Simulation summary

At the revPBE level, CsCl-type CuTi shows a ΔEf of -0.06 eV atom⁻¹. In the lab, CuTi (P4/nmm) shows a formation enthalpy of -22.25 kJ/mol (calorimetry).

According to DFT-r2SCAN, Zr3NbC4 (R-3m) (+2% isotropic strain within the (0001) plane) has a DOS within ~0.2 eV of EF of 0.256 states/eV per atom, an elastic strain energy of 15.90 meV/atom and a mean biaxial stress (tension positive) of 10.03 GPa.

According to DFT-PBEsol, In2GaAlP4 (Cm) (-2% isotropic strain within the (001) plane) (remark: doubtful) has an average high-frequency dielectric constant of 10.18 and a polarization-averaged long-wavelength refractive index of 3.191.

According to EAM (force field), CuCo2 (C2/m) has a G_Hill of 61.81 GPa, a Young's modulus (Voigt–Reuss–Hill average) of 163.8 GPa, a Poisson's ratio from the Hill-averaged bulk and shear moduli of 0.325, a longitudinal wave velocity of the polycrystalline aggregate of 5.189 km s⁻¹, a transverse wave speed cT in a polycrystalline solid of 2.643 km s⁻¹ and a ΘD (elastic) of 392.4 K.